Simulation summary

Ti3Zn2Al [P4/mmm]
functional: HSE06
lowest ω_opt(Γ) (< 0 if imaginary): 113.0 1/cm

Co3Rh [Pm-3m]
functional: HSE06
lowest ω_opt(Γ) (< 0 if imaginary): 174.8 1/cm

Mg2BiS [R-3m]
functional: AM05
lowest ω_opt(Γ) (< 0 if imaginary): 90.91 1/cm

PdSnSe4 [C2/m]
functional: rVV10
lowest ω_opt(Γ) (< 0 if imaginary): 74.15 1/cm

VRuCo2 [P4/mmm]
functional: r²SCAN
lowest ω_opt(Γ) (< 0 if imaginary): 180.1 1/cm

La2N [P4/mmm]
functional: LDA
lowest ω_opt(Γ) (< 0 if imaginary): 95.13 1/cm

zircon-type hafnium(IV) silicate, (001) in-plane biaxial strain of -1.5%
functional: PBEsol
lowest ω_opt(Γ) (< 0 if imaginary): 114.8 1/cm
isotropic average of the lattice thermal conductivity tensor at 300 K: 20.33 W/m-K
κph(300 K) perpendicular to the c axis: 20.27 W/m-K
phonon thermal conductivity along the c-axis at 300 K: 20.46 W/m-K
Tr(κL)/3 at 300 K with zero isotopic mass variance: 20.46 W/m-K
experiment: unstrained HfSiO4 (I41/amd): thermal conductivity = 13.3 W/(m K) (polycrystal, 97.6% dense, 303 K, laser flash and hot disk), thermal conductivity = 11 W/(m K) (polycrystal, 295 K)

PbRuF6 [R-3]
functional: SevenNet-0 (machine-learned potential)
lowest ω_opt(Γ) (< 0 if imaginary): 78.33 1/cm

LaFCl2 [C2/c], in the unit cell of TbFCl2
functional: SevenNet-0 (machine-learned potential)
lowest ω_opt(Γ) (< 0 if imaginary): 43.93 1/cm

YCdNS [R-3m]
functional: r²SCAN+D3(BJ)
lowest ω_opt(Γ) (< 0 if imaginary): 47.46 1/cm

Sn3Ge2Si [P3m1]
functional: PBEsol
lowest ω_opt(Γ) (< 0 if imaginary): 40.28 1/cm
isotropic average of the lattice thermal conductivity tensor at 300 K: 29.86 W/m-K
κph(300 K) perpendicular to the c axis: 30.08 W/m-K
phonon thermal conductivity along the c-axis at 300 K: 29.41 W/m-K
Tr(κL)/3 at 300 K with zero isotopic mass variance: 32.88 W/m-K

wurtzite beryllium monoxide [P6_3mc], (10-10) in-plane biaxial strain of -2%
functional: PBEsol
lowest ω_opt(Γ) (< 0 if imaginary): 322.6 1/cm
average high-frequency dielectric constant: 3.117
mean long-wavelength refractive index: 1.766
experiment: unstrained BeO (P63mc): electronic permittivity = 3 (optical dielectric constant); unstrained BeO (bromellite (wurtzite type), P63mc): refractive index = 1.719 (at 589 nm)

ScTe [P63/mmc], +1.6% biaxial strain in the (0001) plane
functional: WC
lowest ω_opt(Γ) (< 0 if imaginary): 74.90 1/cm

stannite-type copper manganese tin sulfide, (110) in-plane biaxial strain of +0.5%
functional: PBEsol
lowest ω_opt(Γ) (< 0 if imaginary): 72.15 1/cm

L12 Pt3Ag [Pm-3m], +2% uniaxial strain along [110]
functional: HSE06
lowest ω_opt(Γ) (< 0 if imaginary): 117.8 1/cm

YZn3Co2 [Cmmm]
functional: PBEsol
lowest ω_opt(Γ) (< 0 if imaginary): 15.61 1/cm

ordered In0.75Ga0.25P0.5As0.5 [Amm2], under +1.12% shear between [100] and [010]
functional: PET-MAD-S 1.6 (machine-learned potential)
lowest ω_opt(Γ) (< 0 if imaginary): 47.28 1/cm

Lu3CuO6 [P-1], +2% [100] uniaxial strain
functional: HSE06
lowest ω_opt(Γ) (< 0 if imaginary): 81.19 1/cm

Pd4Ni [I4/mmm], +2% uniaxial strain along [110]
functional: MACE-MPA-0 (machine-learned potential)
lowest ω_opt(Γ) (< 0 if imaginary): 83.66 1/cm

Cu3Au-type Pt3Cd, (001) in-plane biaxial strain of +0.8%
functional: PET-MAD-S 1.6 (machine-learned potential)
lowest ω_opt(Γ) (< 0 if imaginary): 103.4 1/cm

MoInO4 [Cmmm]
functional: LDA
lowest ω_opt(Γ) (< 0 if imaginary): 44.42 1/cm

rutile TiO2 [P42/mnm]
functional: CHGNet 0.3.0 (machine-learned potential)
lowest ω_opt(Γ) (< 0 if imaginary): -110.4 1/cm

AuAlS2 [P2/c], uniaxial ε_[001] = +2.25%, ε⊥ = 0
functional: PET-OMat-S+D3(BJ) (machine-learned potential)
lowest ω_opt(Γ) (< 0 if imaginary): 44.85 1/cm

In3GaAs4 [P-4m2]
functional: PET-OMAD-S (machine-learned potential)
lowest ω_opt(Γ) (< 0 if imaginary): 44.35 1/cm